CaMgF<sub>4</sub> (space group C2/c), neutral Cu interstitial (Cu<sub>i</sub>), 24-atom cell by HSE12s (remark: doubtful) -> calculated widest gap in the density of states around E<sub>F</sub> 3.198 eV
Ge<sub>7</sub>S<sub>2</sub>Se<sub>2</sub>Te<sub>3</sub> (space group Cm), neutral Cu interstitial (Cu<sub>i</sub>), 56-atom cell by HSE -> calculated widest gap in the density of states around E<sub>F</sub> 0.451 eV, calculated energy separation between the highest filled and lowest empty states 0.000 eV
hexagonal YGaO3 (space group P63cm), Hg substituting for Ga, 1 in 6 by PBE0 -> calculated widest gap in the density of states around E<sub>F</sub> 2.824 eV, calculated energy separation between the highest filled and lowest empty states 1.986 eV, net spin magnetic moment per cell 1 Bohr magnetons, largest atomic spin magnetic moment 0.200 Bohr magnetons
NbTeBr3 (space group P2/c), neutral Nb-on-Te antisite, 40-atom cell by r2SCAN+D3(BJ)-ATM -> calculated widest gap in the density of states around E<sub>F</sub> 0.544 eV, calculated energy separation between the highest filled and lowest empty states 0.119 eV
GaAlPSb (space group Pm), Sn atom occupying an Al lattice site (Sn<sub>Al</sub>) (site 1 of 3), 1 in 12 by HSE -> calculated widest gap in the density of states around E<sub>F</sub> 0.565 eV, calculated energy separation between the highest filled and lowest empty states 0.000 eV
CuCd2GaTe4 (space group I-42m), Zn substituting for Cd, 1 in 8 by HSE -> calculated widest gap in the density of states around E<sub>F</sub> 1.375 eV, calculated energy separation between the highest filled and lowest empty states 1.375 eV
Rb<sub>6</sub>Zr<sub>3</sub>S<sub>2</sub>F<sub>16</sub> (space group P1), far pair by HSE -> calculated widest gap in the density of states around E<sub>F</sub> 3.533 eV, calculated energy separation between the highest filled and lowest empty states 3.533 eV
Ba2CdH6 (space group I4/mmm), neutral H vacancy (2-fold site), 36-atom cell by HSE (remark: doubtful) -> calculated widest gap in the density of states around E<sub>F</sub> 0.732 eV, net spin magnetic moment per cell 0.250 Bohr magnetons, largest atomic spin magnetic moment 0.015 Bohr magnetons
GaS (space group R-3m), Ge atom occupying a Ga lattice site (Ge<sub>Ga</sub>), 1 in 14 by rMS-RPBEl -> calculated widest gap in the density of states around E<sub>F</sub> 1.101 eV, calculated energy separation between the highest filled and lowest empty states 0.156 eV [lab value: GaS (3-layer polytype, R-3m): band gap 2.55 eV (film, room-temperature photoluminescence)]
CaSb<sub>2</sub>F<sub>12</sub>, neutral F vacancy (V<sub>F</sub>) (site 1 of 6) in a sheet, 30-atom cell by r²SCAN -> calculated widest gap in the density of states around E<sub>F</sub> 2.289 eV, calculated energy separation between the highest filled and lowest empty states 1.360 eV
KCN (space group Pmmn), S substituting for N, 1 in 8 by HSE -> calculated widest gap in the density of states around E<sub>F</sub> 3.133 eV, calculated energy separation between the highest filled and lowest empty states 1.650 eV, net spin magnetic moment per cell 1 Bohr magnetons, largest atomic spin magnetic moment 0.358 Bohr magnetons
In2Al3BAs6 (space group Cm) by TASK -> calculated widest gap in the density of states around E<sub>F</sub> 1.035 eV, calculated energy separation between the highest filled and lowest empty states 1.035 eV